AgAl4Ni3 [Cmmm]; WC; electronic density of states near the Fermi level (within about 0.2 eV): 0.326 states/eV per atom
PtCuAl2 [P2/m], +3% biaxial strain in the (001) plane, other dimensions held; DFT-PBEsol; electronic density of states near the Fermi level (within about 0.2 eV): 0.343 states/eV per atom; mean carrier speed at the Fermi energy: 7.185 10⁵ m/s; E_strain: 26.67 meV atom⁻¹; average of the two in-plane principal stresses (tension taken as positive): 9.476 GPa
GeO4Si [Cmmm], uniaxial strain ε = +3% along [100]; DFT (r2SCAN); electron band mass: 0.35 m_0
Sc4IrPtGa2 [R-3m], -1.6% biaxial strain in the (0001) plane; DFT-PBEsol; average volume per atom: 17 Å^3/atom
L12 LaPb3; DFT-PBE; cell parameter a: 4.976 Å; ρ: 10.25 g/cc; average nearest-neighbor distance: 3.519 Å [expt.: a = 4.941 Å (diffraction)]
CsRbSc2Se4 [C2/m], uniaxial strain ε = -1% along [001]; SevenNet-0 (machine-learned potential); average volume per atom: 29 Å^3/atom
stannic oxide (SnO2), two-dimensional crystal; PET-OMAD-S (machine-learned potential) (remark: without LO-TO splitting); highest-frequency Γ mode without LO–TO splitting: 516 cm^-1
ceria (cerium(IV) oxide); LAK; average volume per atom: 14 Å^3/atom [expt.: volume 13.19 Å³/atom (295 K, diffraction)]
PtNi3GeSi3 [Pm], +3% uniaxial strain along [100], other dimensions held; SevenNet-l3i5 (machine-learned potential); E_strain: 7.496 meV atom⁻¹; tension-positive uniaxial stress: 5.778 GPa
HgMnSSe [R3m]; DFT-PBEsol; ρ: 7.531 g/cc; average nearest-neighbor distance: 2.572 Å; cell parameter a: 3.281 Å; cell length c: 26.01 Å; avg. NN distance at the Hg site (6 neighbors): 3.281 Å
Hf2NbO9Sr3 [P4/mmm]; DFT-PBE; ρ: 6.811 g/cc; average nearest-neighbor distance: 2.221 Å; cell parameter a: 4.109 Å; cell length c: 12.37 Å; avg. NN distance at the Hf site (6 neighbors): 2.062 Å
Al3La3N2O6 [Cm], uniaxial strain ε = -2.4% along [001]; PET-OMat-S (machine-learned potential); average volume per atom: 15 Å^3/atom
MgTe4Y2 [P-6m2]; DFT (LDA); electron band mass: 1.02 m_0
Hg2Se3TeZn2 [Pm]; PET-OMAD-S (machine-learned potential); average volume per atom: 27 Å^3/atom
AlFe2V [Fm-3m]; SevenNet-0 (machine-learned potential); enthalpy of formation: -0.4 eV/atom
CdSe3Zn2 [P6_3mc]; DFT-PBE; calculated smallest direct gap: 0.675 eV